Calculated properties

tetragonal MgZnGeSe₄ (I4̄) / DFT-r2SCAN (remark: doubtful) / average electron effective mass: 0.79 m_e
Ag2B2Te3Se (C2) / DFT-HSE06 / volume per atom: 23 A^3/atom
monoclinic CoPt₃ (C2/m) / MEAM (force field) / volume per atom: 14 A^3/atom [lab value: CoPt3 (Pm-3m): volume = 14.06 Å³/atom (diffraction)]
tetragonal ordered Sr₀.₅Ca₀.₅S₃ (P4̄) / DFT-r2SCAN / volume per atom: 22 A^3/atom